With DFT (PBEsol), we obtain for Ta2WCN2 (space group Amm2) (+2.4% biaxial strain in the (100) plane, other dimensions held) a mean distance to the nearest neighbour of 2.230 Å, a shortest distance from N to its first shell of neighbours of 2.237 Å and a longest distance from N to its first shell of neighbours of 2.250 Å.

Calculations on ordered NaTa0.5Nb0.5O3 (space group C2) with DFT (PBEsol) yield a hole mass (harmonic mean over directions) of 2.386 m_e.

With DFT (PBEsol), we obtain for SnCuIn2 (space group C2/m) (under 1.5 GPa pressure) a longest distance from Cu to its first shell of neighbours of 2.691 Å and a change in volume of -2.335 %.

Calculations on TaScBa2O6 (space group P4/mmm) (uniaxially strained by +1.5% along [100], zero transverse strain) with DFT (PBEsol) (remark: without LO-TO splitting) yield a highest zone-center phonon frequency of 749 cm-1.

With DFT-LDA, we obtain for CdCuPb2O4 (space group P4/mmm) (under 1.5 GPa pressure) a density of states within about 0.2 eV of the Fermi level of 0.112 states/eV per atom.

With DFT (PBE), we obtain for ordered MgSn0.5Ge0.5O3 (space group R3) (under biaxial strain of +0.5% in the (0001) plane) a hole mass (harmonic mean over directions) of 2.012 m_e, an energy relative to the unstrained cell of 0.525 meV/atom and a mean in-plane stress, positive in tension of 1.853 GPa.

With DFT (PBEsol), we obtain for MnMg3O4 (space group Pm-3m) (+2% biaxial (001) strain at constant perpendicular cell length) (remark: doubtful) a hole mass (harmonic mean over directions) of 1.407 m_e and an energy relative to the unstrained cell of 7.915 meV/atom.

Calculations on ordered Ge2.5Si0.5N4 (space group Pm) (under uniaxial strain of +1% in the [001] direction) with DFT (PBE) yield a calculated band gap of 2.21 eV.

Calculations on ordered Sn0.25Si0.25Ge0.5 (space group R3m) (under biaxial strain of +0.8% in the (0001) plane) with DFT-LDA yield a density of states within about 0.2 eV of the Fermi level of 0.059 states/eV per atom, an energy relative to the unstrained cell of 1.287 meV/atom and a mean in-plane stress, positive in tension of 1.174 GPa.

Calculations on MnLa4LiO8 (space group Cmmm) with r2SCAN meta-GGA yield a largest spin moment on one atom of 3.580 μB. In the lab, MnLa4LiO8 (alloy, I4/mmm) shows an ordered moment of 3.61 μB (for Mn, 2 K, neutron powder diffraction).

With DFT (PBEsol), we obtain for PtCdF6 (space group R-3m) a density of 5.426 g/cm³, a mean distance to the nearest neighbour of 1.994 Å and a lattice constant c of 6.166 Å. In the lab, PtCdF6 (LiSbF6 type, R-3) shows a density of 6.28 g/cm³ (powder).

With DFT (PBE), we obtain for willemite-II Si3N4 (under uniaxial strain of +1% in the [001] direction) (remark: without LO-TO splitting) a highest zone-center phonon frequency of 904 cm-1. Experiment gives unstrained Si3N4 (beta, P63/m) a highest zone-centre phonon of 1045 cm⁻¹ (ceramic, 300 K, micro-Raman).

With DFT-LDA, we obtain for alpha-SeBr (under 8 GPa pressure) (remark: doubtful: the gap is so narrow that the bands may be inverted) a hole mass (harmonic mean over directions) of 0.490 m_e.

Calculations on NiCoRu (space group P2_1/m) (under biaxial strain of +1.5% in the (100) plane) with SCAN yield a net magnetic moment of 0.87 μB/atom.

Calculations on Mg3Cd3S5Se (space group P3m1) with r2SCAN meta-GGA (remark: doubtful: it includes the strain energy of another functional's geometry) yield a formation energy of -1.19 eV/atom.

With PET-OMat-S (machine-learned potential), we obtain for MoCs2Cl3Br3 (space group R3m) (remark: without LO-TO splitting) a highest zone-center phonon frequency of 299 cm-1.

With r²SCAN+D4, we obtain for ordered Cd0.2Hg0.8Se (space group I-4m2) a volume of 29.2 Å³/atom.

Calculations on ordered Hg0.5Mg0.5Se0.5Te0.5 (space group R3m) with MACE-MPA-0 (machine-learned potential) yield a bulk modulus of 37 GPa.

With PW91, we obtain for rutile SnO2 (space group P4_2/mnm) (under biaxial strain of -3% in the (001) plane) (remark: without LO-TO splitting) a highest zone-center phonon frequency of 743 cm-1. Experimentally, unstrained SnO2 (P42/mnm) has a highest zone-centre phonon of 781 cm⁻¹ (Raman).

With rigid-ion Morse (force field), we obtain for ordered Ba0.5Ca0.5ZrO3 (space group I-42m) a volume of 14.0 Å³/atom.

Calculations on Ti3WSi4 (space group Pmm2) (under 8 GPa pressure) with r2SCAN meta-GGA yield a volume of 14.1 Å³/atom.

Calculations on ordered Hf1.5Zr1.5O (space group C2) (under biaxial strain of +2% in the (001) plane) with DFT (PBE) yield a volume of 18.3 Å³/atom.

With HSE06 hybrid DFT, we obtain for K2HF (space group P4/mmm) (under biaxial strain of +2% in the (110) plane) a calculated band gap of 5.11 eV.

Calculations on GaAl5As6 (space group Pmm2) (+1.5% biaxial strain in the (001) plane) with DFT (PBE) yield a volume of 24.0 Å³/atom.

Calculations on CdPbSe2 (space group P-4m2) with LAK yield a hole mass (harmonic mean over directions) of 0.667 m_e.

Calculations on Al2O2Se (space group I4/mmm) with DFT (PBE) yield a calculated band gap of 0.00 eV.

Calculations on MoVAs2 (space group P3m1) with DFT (PBEsol) yield a calculated band gap of 0.00 eV.

Calculations on AlY2ScO6 (space group R3) with DFT (PBE) yield a shear modulus (Hill average) of 70.99 GPa, a Young's modulus (Hill average) of 185.3 GPa, an elastic constant C11 of 289.8 GPa, an elastic constant C12 of 140.4 GPa and an elastic constant C13 of 101.3 GPa.

With PET-MAD-S 1.6 (machine-learned potential), we obtain for Si3C2Ge (space group Cm) (-0.75% biaxial strain in the (001) plane) a volume of 13.1 Å³/atom.

Calculations on AlB2-type ErSi2 with DFT (PBEsol) yield a volume of 17.7 Å³/atom.

Calculations on GeF2 (space group P212121) with r2SCAN meta-GGA yield a hole mass (harmonic mean over directions) of 1.653 m_e.

Calculations on InTl (space group Imma) with DFT (PBE) yield a calculated band gap of 0.00 eV. Measurements on InTl (phase not stated) find a band gap of 0 eV (a metal, no gap).